DFT results

r2SCAN+rVV10 run on Sb2Se2S (R-3m) finished: E_f = -0.28 eV per atom
r²SCAN run on Li2Cu3Be (P4/mmm) finished: E_f = -0.01 eV per atom
r2SCAN+rVV10 run on KCrTe3 (Cmcm) finished: E_f = -0.62 eV per atom
GGA-PBEsol run on SbS2 (P-3m1) finished: E_f = -0.14 eV per atom
HSE run on NaSbSe2 (Fdd2) finished: E_f = -0.69 eV per atom
r2SCAN+rVV10 run on KSb (P212121) finished: E_f = -0.56 eV per atom; vs observed: KSb (P21/c): formation enthalpy -82.42 kJ/mol (298.15 K, National Bureau of Standards selected value)
r²SCAN run on ZrV2H3 (P4/nmm) finished: E_f = -0.36 eV per atom
GGA-PBE run on YNi2 (I4/mmm) finished: E_f = -0.38 eV per atom
r²SCAN run on Ta3SnH2 (P42/mmc) finished: E_f = -0.12 eV per atom
r²SCAN run on ScSn3 (Cmcm) finished: E_f = -0.33 eV per atom
r2SCAN+rVV10 run on ZrICl (C2/m) finished: E_f = -1.52 eV per atom
r²SCAN run on HfTi2Te (P4/mmm) finished: E_f = -0.29 eV per atom
r²SCAN run on Gd2NF3 (P-4m2) finished: E_f = -3.46 eV per atom
r2SCAN+rVV10 run on PbSn(CN2)2 (Pmc21) finished: E_f = 0.06 eV per atom
r²SCAN run on Li5Au5Zn6In4 (I-4) finished: E_f = -0.36 eV per atom
r2SCAN+rVV10 run on K2Be2O3 (I213) finished: E_f = -2.26 eV per atom